CdRh<sub>2</sub>Sn (Fm-3m, No. 225); DFT (PBEsol); electronic DOS in a window of about ±0.2 eV centered on the Fermi energy 0.651 states/eV per atom; average Fermi velocity 3.782 10⁵ m/s
Ni<sub>7</sub>Zn (Fm-3m, No. 225); OFR2; electronic DOS in a window of about ±0.2 eV centered on the Fermi energy 1.121 states/eV per atom; near-E<sub>F</sub> spin polarization -65.55 %; maximum local spin moment 0.522 Bohr magnetons
ScNi2 (Fd-3m); HSE06 hybrid DFT; electronic DOS in a window of about ±0.2 eV centered on the Fermi energy 0.454 states/eV per atom
HfZrTi2N4 (Pmm2); DFT (PBEsol); electronic DOS in a window of about ±0.2 eV centered on the Fermi energy 0.277 states/eV per atom; Voigt–Reuss–Hill shear modulus 155.0 GPa; isotropic Young's modulus in the Voigt–Reuss–Hill (VRH) scheme 391.7 GPa; Poisson's ratio ν<sub>H</sub> in the Hill approximation 0.263; polycrystalline longitudinal elastic wave velocity v<sub>l</sub> 7.600 km/s; polycrystalline transverse sound velocity 4.308 km/s
full-Heusler MnCo<sub>2</sub>Ge, -1.5% (001) biaxial strain; HSE06 hybrid DFT; electronic DOS in a window of about ±0.2 eV centered on the Fermi energy 0.397 states/eV per atom; near-E<sub>F</sub> spin polarization -15.44 %; maximum local spin moment 3.613 Bohr magnetons; E(ε) − E(0) 3.525 meV per atom; average in-plane stress (σ<sub>xx</sub> + σ<sub>yy</sub>)/2 (tensile > 0) -3.587 GPa [expt.: unstrained MnCo2Ge (Fm-3m): ordered moment 3.25 μB (for Mn, XMCD)]
Sc<sub>4</sub>Sb<sub>3</sub>Se (Pm-3m, No. 221); r2SCAN meta-GGA; electronic DOS in a window of about ±0.2 eV centered on the Fermi energy 0.290 states/eV per atom
WO2 (Fm-3m), -1% biaxial strain in the (001) plane; MS2; electronic DOS in a window of about ±0.2 eV centered on the Fermi energy 1.397 states/eV per atom; average Fermi velocity 1.920 10⁵ m/s
L12 TiRh<sub>3</sub>, -3% uniaxial deformation along [111]; BLYP; electronic DOS in a window of about ±0.2 eV centered on the Fermi energy 1.003 states/eV per atom; average Fermi velocity 3.831 10⁵ m/s; E(ε) − E(0) 14.91 meV per atom; tension-positive uniaxial stress -10.79 GPa
Hf<sub>4</sub>RhZn (P4/mmm, No. 123); r²SCAN+SOC; electronic DOS in a window of about ±0.2 eV centered on the Fermi energy 0.559 states/eV per atom
Ti<sub>3</sub>Ru (Immm, No. 71), +2% biaxial strain parallel to (001), zero out-of-plane strain; DFT-LDA; electronic DOS in a window of about ±0.2 eV centered on the Fermi energy 1.186 states/eV per atom; average Fermi velocity 2.473 10⁵ m/s
Hf<sub>2</sub>Zr<sub>2</sub>Al<sub>3</sub> (P6/mmm, No. 191); HISS; electronic DOS in a window of about ±0.2 eV centered on the Fermi energy 0.301 states/eV per atom
Y3GaN (Pm-3m); SCAN; electronic DOS in a window of about ±0.2 eV centered on the Fermi energy 0.375 states/eV per atom
HfTi<sub>2</sub>VN<sub>4</sub> (P3m1, No. 156); r2SCAN meta-GGA; electronic DOS in a window of about ±0.2 eV centered on the Fermi energy 0.488 states/eV per atom
YRu<sub>2</sub>GeSi (I4mm, No. 107), +3% biaxial strain parallel to (001), zero out-of-plane strain; HSE12+SOC (remark: doubtful: the average over energy may be far from the value at the Fermi level itself, and can even change the other way); electronic DOS in a window of about ±0.2 eV centered on the Fermi energy 0.326 states/eV per atom
IrPt<sub>3</sub>Rh<sub>4</sub> (R-3m, No. 166); r2SCAN meta-GGA; electronic DOS in a window of about ±0.2 eV centered on the Fermi energy 1.465 states/eV per atom
Au<sub>3</sub>Ag (I4/mmm, No. 139); optB86b-vdW; electronic DOS in a window of about ±0.2 eV centered on the Fermi energy 0.277 states/eV per atom; average Fermi velocity 12.17 10⁵ m/s
VRu (Cmmm, No. 65); HSE06 hybrid DFT; electronic DOS in a window of about ±0.2 eV centered on the Fermi energy 0.847 states/eV per atom; average Fermi velocity 3.718 10⁵ m/s
PdAuSn<sub>4</sub> (P4/mmm, No. 123); DFT (PBEsol); electronic DOS in a window of about ±0.2 eV centered on the Fermi energy 0.395 states/eV per atom; Voigt–Reuss–Hill shear modulus 8.56 GPa; isotropic Young's modulus in the Voigt–Reuss–Hill (VRH) scheme 24.85 GPa; elastic stiffness coefficient c<sub>11</sub> 97.85 GPa; elastic stiffness coefficient c<sub>12</sub> 86.52 GPa; elastic stiffness coefficient c<sub>13</sub> 73.94 GPa
Y2Zr3Zn2 (R3m); DFT (PBEsol) (remark: doubtful: the average over energy may be far from the value at the Fermi level itself, and can even change the other way); electronic DOS in a window of about ±0.2 eV centered on the Fermi energy 0.579 states/eV per atom
RhAl7 (P4/mmm); r2SCAN meta-GGA; electronic DOS in a window of about ±0.2 eV centered on the Fermi energy 0.322 states/eV per atom
Zr<sub>2</sub>V<sub>3</sub>Al (R-3m, No. 166); BEEF-vdW; electronic DOS in a window of about ±0.2 eV centered on the Fermi energy 1.781 states/eV per atom
Sc<sub>4</sub>Pt<sub>3</sub> (R-3m, No. 166); DFT-LDA; electronic DOS in a window of about ±0.2 eV centered on the Fermi energy 0.662 states/eV per atom
Ge3Si2C (P3m1), -1% biaxial strain in the (10-10) plane; GFN1-xTB (tight binding); electronic DOS in a window of about ±0.2 eV centered on the Fermi energy 0.130 states/eV per atom; E(ε) − E(0) 0.633 meV per atom; average in-plane stress (σ<sub>xx</sub> + σ<sub>yy</sub>)/2 (tensile > 0) -0.391 GPa
ScHfP2 (P4/mmm); r2SCAN meta-GGA; electronic DOS in a window of about ±0.2 eV centered on the Fermi energy 0.314 states/eV per atom; average Fermi velocity 7.791 10⁵ m/s; polarization-averaged intraband plasma energy 5.568 eV; basal-plane Drude plasma energy ħω_p 5.517 eV; c-axis Drude plasma frequency 5.668 eV; ⟨ρλ⟩ (orientational average) 13.64 10⁻¹⁶ Ω m²
SrCu<sub>4</sub>P<sub>2</sub> (R-3m, No. 166); DFT (PBEsol); electronic DOS in a window of about ±0.2 eV centered on the Fermi energy 0.238 states/eV per atom; Voigt–Reuss–Hill shear modulus 32.37 GPa; isotropic Young's modulus in the Voigt–Reuss–Hill (VRH) scheme 87.76 GPa; elastic stiffness coefficient c<sub>11</sub> 189.8 GPa; elastic stiffness coefficient c<sub>12</sub> 86.32 GPa; elastic stiffness coefficient c<sub>13</sub> 54.62 GPa
A15 Ta<sub>3</sub>Au; r²SCAN+rVV10; electronic DOS in a window of about ±0.2 eV centered on the Fermi energy 1.387 states/eV per atom
L12 PdCu3 (Pm-3m); DFT (PBEsol); electronic DOS in a window of about ±0.2 eV centered on the Fermi energy 0.374 states/eV per atom; polarization-averaged intraband plasma energy 7.006 eV; ⟨ρλ⟩ (orientational average) 7.963 10⁻¹⁶ Ω m²; energy difference ΔE with respect to the I4/mmm phase -8.03 meV per atom
WRu<sub>2</sub>Ge (P4/mmm, No. 123); DFT (PBEsol); electronic DOS in a window of about ±0.2 eV centered on the Fermi energy 0.671 states/eV per atom; average Fermi velocity 4.864 10⁵ m/s; Voigt–Reuss–Hill shear modulus 120.9 GPa; isotropic Young's modulus in the Voigt–Reuss–Hill (VRH) scheme 318.1 GPa; elastic stiffness coefficient c<sub>11</sub> 500.4 GPa; elastic stiffness coefficient c<sub>12</sub> 137.4 GPa
HgGeSb<sub>2</sub> (R-3m, No. 166), constrained to the InGeSb<sub>2</sub> lattice; HSE06 hybrid DFT; electronic DOS in a window of about ±0.2 eV centered on the Fermi energy 0.449 states/eV per atom; average Fermi velocity 10.62 10⁵ m/s
Ni6GaAs (P4/mmm); r2SCAN meta-GGA; electronic DOS in a window of about ±0.2 eV centered on the Fermi energy 0.677 states/eV per atom
Pb<sub>2</sub>Fe<sub>2</sub>OS<sub>2</sub>F<sub>2</sub> (I4/mmm, No. 139), pressure: 4 GPa; MS0; electronic DOS in a window of about ±0.2 eV centered on the Fermi energy 0.241 states/eV per atom; near-E<sub>F</sub> spin polarization 48.12 %; maximum local spin moment 3.442 Bohr magnetons
ScZrRuPt (F-43m, No. 216), +1% (001) biaxial strain; MS2; electronic DOS in a window of about ±0.2 eV centered on the Fermi energy 0.679 states/eV per atom; average Fermi velocity 4.534 10⁵ m/s; average in-plane stress (σ<sub>xx</sub> + σ<sub>yy</sub>)/2 (tensile > 0) -0.352 GPa